Computed values

formula	space group	functional	result	experimental value
rock-salt lithium fluoride (100) covered by cubic strontium oxide (100)	-	r2SCAN+rVV10 with HSE06 band edges	valence offset (film less substrate) 4.68 eV; conduction offset (film less substrate) -2.39 eV	-
zinc sulfide (ZnS)	#55	r²SCAN	shear modulus 33 GPa; Young's modulus 87 GPa	ZnS (F-43m): shear modulus 31.5 GPa (295 K, Voigt-Reuss-Hill average of measured elastic constants); ZnS (phase not stated): Young's modulus 75 GPa (CVD material)